LiNbO3-type ZnSnO$_3$ | r²SCAN, Reuss's bound at 300 K | r2SCAN-calculated K$_{Reuss}$ at 300 K 185.3 GPa
BaSeO3 (P21/m) | an estimate of Ce³⁺'s light (PBEsol ΔSCF and a learned potential's force constants, scaled to measurement) | estimated Ce³⁺ 5d→4f emission energy 3.52 eV